Simulation summary

Within DFT-r2SCAN, Pd₄Sn (121) in #87 is found to have a surface energy of 1.28 J/m^2.
Li₂O₁₁V₄ (100) in #2 was studied in r²SCAN+U+rVV10, where its surface energy equals 0.27 J/m^2.
Within r²SCAN+rVV10, (CO2)(SO2F2) in P-421m is found to have an electron self-trapping energy of 2.56 eV and an energy of the self-trapped electron level below the conduction band edge of 5.32 eV.
GdHOSe in #11 was studied in DFT-r2SCAN, where its shear modulus of elasticity equals 28 GPa and its elastic modulus equals 73 GPa.
Within DFT-r2SCAN, STaTi in #25 is found to have an atomic volume of 16.1 Å^3/atom.
Within the study of doping limits (r²SCAN, against HSE06's band edges), ordered Mg₀.₂₅Zn₀.₇₅O in #31 is found to have a p-type Fermi-level pinning energy above the valence-band maximum of 0.21 eV and an n-type doping limit below the conduction band minimum of -1.44 eV.
Re₅W₃Zr₄ (011̄1) in #166 was studied in DFT-r2SCAN, where its surface energy equals 3.11 J/m^2.
α-niobium oxyphosphate was studied in DFT-r2SCAN, where its atomic volume equals 12.1 Å^3/atom. When NbO(PO4) (P4/n) is measured, the volume is 11.97 Å³/atom (298 K, diffraction).
Within DFT-HSE06, Al₁₅NbO₄₀Ti₈ in #6 (remark: the magnetic order is undecided) is found to have a maximum magnetic moment on an individual atom of 0.60 Bohr magnetons and a magnetic polarization J of 0.04 T.
N₂SiTi₃ in #194 was studied in DFT-r2SCAN, where its E_f equals -1.52 eV per atom.
Within r²SCAN+rVV10, AlGa₂S₄ in #166 is found to have an atomic volume of 20.4 Å^3/atom.
The (11-20) surface of Li2MgPd2 in R-3m was studied in the study of adsorption in the RPA (on RPBE's orbitals and structures), where its energy of on-top H relative to its most favourable other adsorption site in the random phase approximation equals 0.41 eV.